Calculated properties

BiInTe2 [R-3m]
functional: DFT-r2SCAN
remark: without LO-TO splitting
highest-frequency Γ mode without LO–TO splitting: 104 cm-1

CaLaBiTe [R3m]
functional: DFT (LDA)
remark: without LO-TO splitting
highest-frequency Γ mode without LO–TO splitting: 186 cm-1

zinc monoselenide (ZnSe) [P3m1]
functional: DFT-r2SCAN
remark: without LO-TO splitting
highest-frequency Γ mode without LO–TO splitting: 246 cm-1
experimental value: ZnSe (zinc blende, F-43m): highest zone-centre phonon = 205 cm⁻¹ (powder, 300 K, Raman scattering)

Rb2PdOSe [Imm2]
functional: DFT-HSE06
remark: without LO-TO splitting
highest-frequency Γ mode without LO–TO splitting: 423 cm-1

RbLiGa2S4 [I-4], +2% biaxial strain in the (100) plane
functional: DFT-HSE06
remark: without LO-TO splitting
highest-frequency Γ mode without LO–TO splitting: 367 cm-1

Zr4S5Se3 [Pm]
functional: rVV10
remark: without LO-TO splitting
highest-frequency Γ mode without LO–TO splitting: 314 cm-1

Mg2CdHgTe4 [P3m1], +2% biaxial strain in the (0001) plane, other dimensions held
functional: DFT-PBEsol
remark: without LO-TO splitting
highest-frequency Γ mode without LO–TO splitting: 250 cm-1

In4Al3As2Sb5 [R3m]
functional: DFT-r2SCAN
remark: without LO-TO splitting
highest-frequency Γ mode without LO–TO splitting: 349 cm-1

MgLaNi2Zn2 [P-3m1]
functional: DFT-r2SCAN
remark: without LO-TO splitting
highest-frequency Γ mode without LO–TO splitting: 275 cm-1

NbW2Mo9 [Immm], -0.75% biaxial strain in the (010) plane
functional: DFT-r2SCAN
remark: without LO-TO splitting
highest-frequency Γ mode without LO–TO splitting: 274 cm-1

silver sesquioxide (Ag2O3) [Fdd2], +1.5% uniaxial strain along [001]
functional: DFT-r2SCAN
remark: without LO-TO splitting
highest-frequency Γ mode without LO–TO splitting: 578 cm-1

zinc silicon diarsenide (ZnSiAs2) [R3m], at 1.5 GPa
functional: PET-OMat-S (machine-learned potential)
remark: without LO-TO splitting
highest-frequency Γ mode without LO–TO splitting: 428 cm-1

InGa2AlO6 [R-3], -0.75% biaxial strain in the (0001) plane
functional: r2SCAN+D3(BJ)-ATM
remark: without LO-TO splitting
highest-frequency Γ mode without LO–TO splitting: 719 cm-1

CaScNi2As2 [P-3m1]
functional: PET-OMat-S (machine-learned potential)
remark: without LO-TO splitting
highest-frequency Γ mode without LO–TO splitting: 261 cm-1

ZrCu5P [P4/mmm]
functional: DFT-HSE06
remark: without LO-TO splitting
highest-frequency Γ mode without LO–TO splitting: 256 cm-1

AlB2-type scandium diboride, -1.5% uniaxial strain along [0001]
functional: DFT-HSE06
remark: without LO-TO splitting
highest-frequency Γ mode without LO–TO splitting: 827 cm-1

gamma-H4NBr [P4/nmm], +1.5% uniaxial strain along [100], other dimensions held
functional: rVV10
remark: without LO-TO splitting
highest-frequency Γ mode without LO–TO splitting: 3137 cm-1
experimental value: unstrained H4NBr (phase II, disordered cubic (CsCl type), P-43m): highest zone-centre phonon = 3135 cm⁻¹ (single crystal, 300 K, F2 N-H stretch (nu3), highest Raman-active fundamental, Raman scattering)

Pb4SnSSe4 [R3m]
functional: DFT-r2SCAN
remark: without LO-TO splitting
highest-frequency Γ mode without LO–TO splitting: 204 cm-1

MgSnP2O8 [C2/m]
functional: SevenNet-0 (machine-learned potential)
remark: without LO-TO splitting
highest-frequency Γ mode without LO–TO splitting: 1168 cm-1

Mn2CoIn [F-43m]
functional: DFT-r2SCAN
remark: not the ground state; without LO-TO splitting
highest-frequency Γ mode without LO–TO splitting: 248 cm-1

W4S3Se5 [P3m1], -2.4% biaxial strain in the (0001) plane
functional: GFN1-xTB (tight binding)
remark: doubtful: it relaxed to a cell whose proportions differ from the given one's by over 8%; without LO-TO splitting
highest-frequency Γ mode without LO–TO splitting: 428 cm-1

TiSi3O8 [Cmmm]
functional: PET-OMAD-S (machine-learned potential)
remark: without LO-TO splitting
highest-frequency Γ mode without LO–TO splitting: 887 cm-1

PbHgSTe [Cm]
functional: DFT-PBEsol
remark: without LO-TO splitting
highest-frequency Γ mode without LO–TO splitting: 294 cm-1

In3GaSe3S [Cm], at 4 GPa
functional: rVV10
remark: without LO-TO splitting
highest-frequency Γ mode without LO–TO splitting: 285 cm-1

Na2BeGeSe3S [P1], -1.5% biaxial strain in the (001) plane
functional: DFT-PBEsol
remark: without LO-TO splitting
highest-frequency Γ mode without LO–TO splitting: 552 cm-1

B7P2Bi3Sb2 [R3m]
functional: DFT-r2SCAN
remark: without LO-TO splitting
highest-frequency Γ mode without LO–TO splitting: 746 cm-1

KMg4P3 [P4/mmm]
functional: DFT-r2SCAN
remark: without LO-TO splitting
highest-frequency Γ mode without LO–TO splitting: 369 cm-1

LiVF6 [C2/m], -1.2% uniaxial strain along [001]
functional: DFT-PBEsol
remark: without LO-TO splitting
highest-frequency Γ mode without LO–TO splitting: 674 cm-1

VNi6Bi [P4/mmm], -2% biaxial strain in the (001) plane
functional: DFT-PBEsol
remark: without LO-TO splitting
highest-frequency Γ mode without LO–TO splitting: 293 cm-1

Ag3AuTe2 [R32]
functional: PET-OMat-S (machine-learned potential)
remark: without LO-TO splitting
highest-frequency Γ mode without LO–TO splitting: 192 cm-1

CS2 [Cmce], at 6 GPa
functional: r2SCAN+D3(BJ)
remark: without LO-TO splitting
highest-frequency Γ mode without LO–TO splitting: 1581 cm-1
experimental value: CS2 (Cmce) at ambient pressure: highest zone-centre phonon = 1530 cm⁻¹ (ATR infrared)

In4Al3N2Sb5 [R3m]
functional: DFT-r2SCAN
remark: without LO-TO splitting
highest-frequency Γ mode without LO–TO splitting: 689 cm-1